Calculated properties

According to SevenNet-l3i5 (machine-learned potential), PtSi in F-43m has a Hill-averaged shear modulus G_H of 4.36 GPa, an isotropic Young's modulus in the Voigt–Reuss–Hill (VRH) scheme of 12.89 GPa and a ΔE relative to Pnma of 249.3 meV/atom.
At the DFT (PBEsol) level, trigonal Te in P3121 (remark: doubtful) shows a Hill-averaged shear modulus G_H of 24.04 GPa, an isotropic Young's modulus in the Voigt–Reuss–Hill (VRH) scheme of 59.24 GPa, an elastic stiffness constant C11 of 54.49 GPa, an elastic stiffness constant C12 of 12.90 GPa, an elastic stiffness constant C13 of 33.92 GPa and an elastic stiffness constant C33 of 90.10 GPa. When it is measured, the shear modulus is 16 GPa (trigonal), the Young's modulus is 41.2 GPa (291 K), the C11 is 32.7 GPa (single crystal, 295 K, sound velocity), the C12 is 8.45 GPa (single crystal), the C13 is 24.9 GPa (trigonal, single crystal, constant electric field) and the C33 is 70.8 GPa (trigonal, single crystal, 298 K).
At the Stillinger-Weber (force field) level, Cd6HgTe7 in R3m shows a Hill-averaged shear modulus G_H of 19.06 GPa, an isotropic Young's modulus in the Voigt–Reuss–Hill (VRH) scheme of 49.76 GPa, an elastic stiffness constant C11 of 70.20 GPa, an elastic stiffness constant C12 of 30.05 GPa, an elastic stiffness constant C13 of 27.52 GPa and an elastic stiffness constant C33 of 72.66 GPa.
At the PET-MAD-S 1.6 (machine-learned potential) level, Cs2LiAsBr6 in P4/mmm shows a Hill-averaged shear modulus G_H of 11.34 GPa, an isotropic Young's modulus in the Voigt–Reuss–Hill (VRH) scheme of 28.24 GPa, an elastic stiffness constant C11 of 44.02 GPa, an elastic stiffness constant C12 of 15.34 GPa, an elastic stiffness constant C13 of 10.07 GPa and an elastic stiffness constant C33 of 20.66 GPa.
According to MACE-MPA-0 (machine-learned potential), HfTi2C3 in P-3m1 has a Hill-averaged shear modulus G_H of 189.8 GPa, an isotropic Young's modulus in the Voigt–Reuss–Hill (VRH) scheme of 455.4 GPa, an elastic stiffness constant C11 of 488.6 GPa, an elastic stiffness constant C12 of 117.2 GPa, an elastic stiffness constant C13 of 140.7 GPa and an elastic stiffness constant C33 of 503.2 GPa.
According to PET-MAD-S 1.6 (machine-learned potential), PdPtGe in Amm2 has a Hill-averaged shear modulus G_H of 29.08 GPa, an isotropic Young's modulus in the Voigt–Reuss–Hill (VRH) scheme of 82.40 GPa, a Poisson's ratio from the Hill-averaged bulk and shear moduli of 0.417, a polycrystalline longitudinal sound velocity of 3.881 km s⁻¹, an isotropic aggregate V_S of 1.467 km s⁻¹ and a θ_D from elastic constants of 199.5 K.
According to MACE-MPA-0 (machine-learned potential), TiMoSi2 in Pmm2 (remark: doubtful: it relaxed to a cell whose proportions differ from the given one's by over 8%) has a Hill-averaged shear modulus G_H of 60.92 GPa, an isotropic Young's modulus in the Voigt–Reuss–Hill (VRH) scheme of 163.8 GPa, a Poisson's ratio from the Hill-averaged bulk and shear moduli of 0.344, a polycrystalline longitudinal sound velocity of 6.643 km s⁻¹, an isotropic aggregate V_S of 3.238 km s⁻¹ and a θ_D from elastic constants of 446.3 K.
At the rigid-ion Morse (force field) level, ZnGeO3 ilmenite shows a Hill-averaged shear modulus G_H of 88.62 GPa, an isotropic Young's modulus in the Voigt–Reuss–Hill (VRH) scheme of 230.4 GPa, an elastic stiffness constant C11 of 388.6 GPa, an elastic stiffness constant C12 of 150.5 GPa, an elastic stiffness constant C13 of 88.90 GPa and an elastic stiffness constant C33 of 317.7 GPa.
According to SevenNet-0+D3(BJ) (machine-learned potential), TiSiO4 in R-3m has a Hill-averaged shear modulus G_H of 28.42 GPa, an isotropic Young's modulus in the Voigt–Reuss–Hill (VRH) scheme of 78.73 GPa, an elastic stiffness constant C11 of 149.4 GPa, an elastic stiffness constant C12 of 84.34 GPa, an elastic stiffness constant C13 of 90.45 GPa and an elastic stiffness constant C33 of 217.0 GPa.
At the DFT (PBE) level, Si3N4 in Fd-3m (on the lattice of Ge3N4) shows a Hill-averaged shear modulus G_H of 142.1 GPa, an isotropic Young's modulus in the Voigt–Reuss–Hill (VRH) scheme of 295.4 GPa, an elastic stiffness constant C11 of 216.5 GPa, an elastic stiffness constant C12 of 52.01 GPa and an elastic stiffness constant C44 of 204.9 GPa. In experiments on unstrained Si3N4 (P63/m), the Young's modulus is 310 GPa (ceramic, hot-pressed, Si3N4 > 95%). In experiments on unstrained Si3N4 (β, P63/m), the shear modulus is 126 GPa (ceramic, isotropic polycrystal).
At the DFT (PBEsol) level, rocksalt RbH in Fm-3m shows a Hill-averaged shear modulus G_H of 9.15 GPa, an isotropic Young's modulus in the Voigt–Reuss–Hill (VRH) scheme of 22.06 GPa, an elastic stiffness constant C11 of 28.39 GPa, an elastic stiffness constant C12 of 4.58 GPa and an elastic stiffness constant C44 of 7.66 GPa.
At the PET-OMat-S (machine-learned potential) level, RuNi2Si6 in P-3m1 shows a Hill-averaged shear modulus G_H of 31.47 GPa, an isotropic Young's modulus in the Voigt–Reuss–Hill (VRH) scheme of 88.33 GPa, an elastic stiffness constant C11 of 187.6 GPa, an elastic stiffness constant C12 of 130.6 GPa, an elastic stiffness constant C13 of 126.1 GPa and an elastic stiffness constant C33 of 233.2 GPa.
At the DFT (PBE) level, RuAsP in Pmn21 shows a Hill-averaged shear modulus G_H of 119.5 GPa, an isotropic Young's modulus in the Voigt–Reuss–Hill (VRH) scheme of 289.6 GPa, a Poisson's ratio from the Hill-averaged bulk and shear moduli of 0.212, a polycrystalline longitudinal sound velocity of 6.742 km s⁻¹ and an isotropic aggregate V_S of 4.077 km s⁻¹.
At the GFN1-xTB (tight binding) level, Cu in Fm-3m shows a Hill-averaged shear modulus G_H of 17.60 GPa, an isotropic Young's modulus in the Voigt–Reuss–Hill (VRH) scheme of 48.85 GPa, an elastic stiffness constant C11 of 86.33 GPa, an elastic stiffness constant C12 of 65.29 GPa, an elastic stiffness constant C44 of 24.85 GPa and a Poisson's ratio from the Hill-averaged bulk and shear moduli of 0.387. As measured, Cu (Fm-3m) has a shear modulus of 47 GPa (298 K), a Young's modulus of 129.8 GPa (298 K, OFHC grade), a C11 of 168.4 GPa (single crystal, 300 K), a C12 of 121 GPa (single crystal, 300 K), a C44 of 75.4 GPa (cubic, single crystal, 298 K) and a Poisson's ratio of 0.33 (fcc, approximate).
According to PET-OMat-S (machine-learned potential), MnCoB in Pnma (remark: not the ground state) has a Hill-averaged shear modulus G_H of 153.6 GPa, an isotropic Young's modulus in the Voigt–Reuss–Hill (VRH) scheme of 370.6 GPa, a Poisson's ratio from the Hill-averaged bulk and shear moduli of 0.206, a polycrystalline longitudinal sound velocity of 7.390 km s⁻¹, an isotropic aggregate V_S of 4.497 km s⁻¹ and a θ_D from elastic constants of 708.8 K.
At the SevenNet-l3i5+D3(BJ) (machine-learned potential) level, ordered In0.25Ga0.25Sc0.5N in P-42m shows a Hill-averaged shear modulus G_H of 47.81 GPa, an isotropic Young's modulus in the Voigt–Reuss–Hill (VRH) scheme of 129.3 GPa, an elastic stiffness constant C11 of 183.4 GPa, an elastic stiffness constant C12 of 129.8 GPa, an elastic stiffness constant C13 of 125.5 GPa and an elastic stiffness constant C33 of 185.2 GPa.
According to SevenNet-0 (machine-learned potential), GeZrO4 in Cmmm has a Hill-averaged shear modulus G_H of 96.62 GPa, an isotropic Young's modulus in the Voigt–Reuss–Hill (VRH) scheme of 248.9 GPa, a Poisson's ratio from the Hill-averaged bulk and shear moduli of 0.288, a polycrystalline longitudinal sound velocity of 7.695 km s⁻¹, an isotropic aggregate V_S of 4.197 km s⁻¹ and a θ_D from elastic constants of 617.5 K.
At the DFT (PBE) level, MnZnS2 in Cm shows a Hill-averaged shear modulus G_H of 23.83 GPa, an isotropic Young's modulus in the Voigt–Reuss–Hill (VRH) scheme of 63.40 GPa, a largest local magnetic moment (spin contribution) of 3.894 μ_B, a Poisson's ratio from the Hill-averaged bulk and shear moduli of 0.330, a polycrystalline longitudinal sound velocity of 5.026 km s⁻¹ and an isotropic aggregate V_S of 2.531 km s⁻¹.
According to MACE-MPA-0 (machine-learned potential), NbRuCoAg in Pmmm (remark: doubtful: it relaxed to a cell whose proportions differ from the given one's by over 8%) has a Hill-averaged shear modulus G_H of 72.59 GPa, an isotropic Young's modulus in the Voigt–Reuss–Hill (VRH) scheme of 193.8 GPa, a Poisson's ratio from the Hill-averaged bulk and shear moduli of 0.335, a polycrystalline longitudinal sound velocity of 5.381 km s⁻¹, an isotropic aggregate V_S of 2.679 km s⁻¹ and a θ_D from elastic constants of 364.4 K.
According to MACE-MPA-0 (machine-learned potential), AuCuNiSn in Pmn21 has a Hill-averaged shear modulus G_H of 28.02 GPa, an isotropic Young's modulus in the Voigt–Reuss–Hill (VRH) scheme of 78.05 GPa, a Poisson's ratio from the Hill-averaged bulk and shear moduli of 0.393, a polycrystalline longitudinal sound velocity of 3.674 km s⁻¹, an isotropic aggregate V_S of 1.544 km s⁻¹ and a θ_D from elastic constants of 208.7 K.
According to SevenNet-l3i5 (machine-learned potential), half-Heusler MgPtSb has a Hill-averaged shear modulus G_H of 28.32 GPa, an isotropic Young's modulus in the Voigt–Reuss–Hill (VRH) scheme of 76.77 GPa, an elastic stiffness constant C11 of 117.5 GPa, an elastic stiffness constant C12 of 73.89 GPa, an elastic stiffness constant C44 of 33.75 GPa and a Poisson's ratio from the Hill-averaged bulk and shear moduli of 0.355.
At the MACE-MPA-0 (machine-learned potential) level, TiCoNiAl in Pmmm (remark: doubtful: it relaxed to a cell whose proportions differ from the given one's by over 8%) shows a Hill-averaged shear modulus G_H of 52.34 GPa, an isotropic Young's modulus in the Voigt–Reuss–Hill (VRH) scheme of 142.3 GPa, a Poisson's ratio from the Hill-averaged bulk and shear moduli of 0.359, a polycrystalline longitudinal sound velocity of 6.130 km s⁻¹, an isotropic aggregate V_S of 2.874 km s⁻¹ and a θ_D from elastic constants of 413.9 K.
According to PET-OMAD-S (machine-learned potential), ZrVRe in Imma has a Hill-averaged shear modulus G_H of 43.38 GPa, an isotropic Young's modulus in the Voigt–Reuss–Hill (VRH) scheme of 120.5 GPa, a Poisson's ratio from the Hill-averaged bulk and shear moduli of 0.388, a polycrystalline longitudinal sound velocity of 4.654 km s⁻¹, an isotropic aggregate V_S of 1.988 km s⁻¹ and a θ_D from elastic constants of 262.4 K.
According to PET-OMat-S (machine-learned potential), Li2InMg in Fm-3m (under an applied pressure of 2 GPa) has a Hill-averaged shear modulus G_H of 28.30 GPa, an isotropic Young's modulus in the Voigt–Reuss–Hill (VRH) scheme of 67.93 GPa, an elastic stiffness constant C11 of 55.75 GPa, an elastic stiffness constant C12 of 28.78 GPa, an elastic stiffness constant C44 of 46.24 GPa and a Poisson's ratio from the Hill-averaged bulk and shear moduli of 0.200.
According to r2SCAN meta-GGA, Zn2HgS2Se in Cm has a Hill-averaged shear modulus G_H of 25.96 GPa, an isotropic Young's modulus in the Voigt–Reuss–Hill (VRH) scheme of 68.98 GPa, a Poisson's ratio from the Hill-averaged bulk and shear moduli of 0.329, a polycrystalline longitudinal sound velocity of 4.178 km s⁻¹ and an isotropic aggregate V_S of 2.110 km s⁻¹.
According to DFT-LDA, Ga2TeSe in R3m has a Hill-averaged shear modulus G_H of 17.72 GPa, an isotropic Young's modulus in the Voigt–Reuss–Hill (VRH) scheme of 44.48 GPa, an elastic stiffness constant C11 of 88.94 GPa, an elastic stiffness constant C12 of 22.26 GPa and an elastic stiffness constant C13 of 13.56 GPa.
According to MACE-MPA-0 (machine-learned potential), Cd3SiTe in Pmmm (remark: doubtful: it relaxed to a cell whose proportions differ from the given one's by over 8%) has a Hill-averaged shear modulus G_H of 10.39 GPa and an isotropic Young's modulus in the Voigt–Reuss–Hill (VRH) scheme of 28.45 GPa.
At the SevenNet-0 (machine-learned potential) level, SnCSi2O8 in C2 shows a Hill-averaged shear modulus G_H of 29.53 GPa and an isotropic Young's modulus in the Voigt–Reuss–Hill (VRH) scheme of 67.56 GPa.
According to DFT (PBEsol), chalcopyrite MgGeAs2 has a Hill-averaged shear modulus G_H of 24.79 GPa, an isotropic Young's modulus in the Voigt–Reuss–Hill (VRH) scheme of 65.02 GPa, an elastic stiffness constant C11 of 85.94 GPa, an elastic stiffness constant C12 of 44.11 GPa and an elastic stiffness constant C13 of 48.00 GPa.
At the PET-OMat-S (machine-learned potential) level, Ti2NbGe6 in C222 shows a Hill-averaged shear modulus G_H of 77.62 GPa, an isotropic Young's modulus in the Voigt–Reuss–Hill (VRH) scheme of 192.0 GPa, a Poisson's ratio from the Hill-averaged bulk and shear moduli of 0.237, a polycrystalline longitudinal sound velocity of 5.641 km s⁻¹, an isotropic aggregate V_S of 3.311 km s⁻¹ and a θ_D from elastic constants of 431.2 K.
According to SevenNet-0 (machine-learned potential), Zr3Co3GeSi2 in P-62m has a Hill-averaged shear modulus G_H of 54.01 GPa, an isotropic Young's modulus in the Voigt–Reuss–Hill (VRH) scheme of 145.2 GPa, an elastic stiffness constant C11 of 215.8 GPa, an elastic stiffness constant C12 of 118.1 GPa, an elastic stiffness constant C13 of 132.8 GPa and an elastic stiffness constant C33 of 201.9 GPa.
According to PET-OMat-S (machine-learned potential), Ga2InN3 in P-3m1 has a Hill-averaged shear modulus G_H of 105.8 GPa, an isotropic Young's modulus in the Voigt–Reuss–Hill (VRH) scheme of 267.3 GPa, an elastic stiffness constant C11 of 352.1 GPa, an elastic stiffness constant C12 of 130.6 GPa, an elastic stiffness constant C13 of 79.99 GPa and an elastic stiffness constant C33 of 410.6 GPa.